compound, symmetry, system, method, volume [Å³ per atom], lab value
Os-Ga compound OsGa3, P42/mnm, at 9 GPa, PET-OMAD-S (machine-learned potential), 16.6, -
scandium potassium fluoride ScKF4, P4/mmm, -, rev-vdW-DF2, 13.6, "ScKF4 (C2/m): volume 16.71 Å³/atom (293 K, diffraction)"
palladium aluminum silicide PdAl4Si, I41/amd, -, DFT-PBEsol, 17.3, -
barium magnesium platinum oxide BaMgPtO3, C2/m, -, DFT-HSE06, 14.8, -